Within DFT-PBEsol, Ir3CuAl3 (R3m) (-3.6% biaxial strain in the (10-10) plane, other dimensions held) is found to have a theoretical E_gap of 0.00 eV.

ZrCoNi6 (P4/mmm) was studied in DFT-PBEsol, where its bulk modulus B equals 205 GPa.

Ni3GeSe2 (P63/mmc, no. 194) was studied in rev-vdW-DF2, where its V/N equals 16.1 Å^3/atom.

Within RPA@r2SCAN, Pd2AgCu2In (P3m1, no. 156) (remark: doubtful: it includes the strain energy of another functional's geometry) is found to have an enthalpy of formation of -0.23 eV atom⁻¹.

Pb2CdO2I2 (C2/m, no. 12) was studied in vdW-DF-cx, where its theoretical E_gap equals 1.99 eV.

FeSi (P21/c, no. 14) (uniaxially strained by +1.6% along [100]) was studied in DFT-r2SCAN, where its maximum first-shell Si–neighbour separation r_max equals 2.768 angstrom and its mean transverse strain ε_trans equals -0.451 %.

Within PET-OMAD-S (machine-learned potential), CuGePS (R3m, no. 160) is found to have a C44 of 34.22 GPa, a VRH Poisson's ratio of 0.311, a polycrystalline longitudinal elastic wave velocity v_l of 5.456 km s⁻¹, a polycrystalline transverse sound velocity of 2.858 km s⁻¹ and a Debye temperature Θ_D from the average sound velocity of 360.2 K.

Within DFT-HSE06, In6S7 (P21/m, no. 11) is found to have a theoretical E_gap of 0.83 eV. In experiments on In6S7 (P21/m), the band gap is 0.64 eV (single crystal, electrical conductivity and Hall coefficient against temperature).

Within optPBE-vdW, CsRbLi2Br4 (Imm2) (+3.6% shear strain between [100] and [010]) is found to have an average electron effective mass of 0.38 m_e.

KNaSe (P4/nmm) was studied in WC (remark: doubtful), where its hole effective mass m_h* harmonically averaged over directions equals 1.311 m_e.

Y3As2Bi (P-3m1, no. 164) (P-3m1 configuration, 33% heteroatomic pairs) was studied in DFT-r2SCAN, where its lattice parameter a equals 4.207 angstrom, its cell length c equals 10.48 angstrom, its theoretical density equals 6.464 g/cm^3 and its mean nearest-neighbor separation equals 2.956 angstrom.

Within optB88-vdW, MgScTi4Co6 (I4/mmm) (at 15 GPa) is found to have a total magnetic moment per atom of 0.00 Bohr magnetons per atom.